{"formula": "rhombohedral LaInTe2", "sg": "R3m", "case": "under uniaxial strain of +1% in the [11-20] direction", "xc": "DFT (LDA)", "volume [Å³ per atom]": 35}
{"formula": "rhombohedral ZnHgTi2O6", "sg": "R3", "case": "under uniaxial strain of +1.2% in the [0001] direction", "xc": "PET-OMAD-S (machine-learned potential)", "volume [Å³ per atom]": 11}
{"formula": "orthorhombic Cs3KH4", "sg": "Cmmm", "xc": "DFT (LDA)", "volume [Å³ per atom]": 27}
{"formula": "zinc-blende indium nitride", "case": "pressurized to 7.5 GPa", "experimental value": "InN (P63mc) at ambient pressure: volume 15.39 Å³/atom (diffraction)", "xc": "r²SCANh", "volume [Å³ per atom]": 15}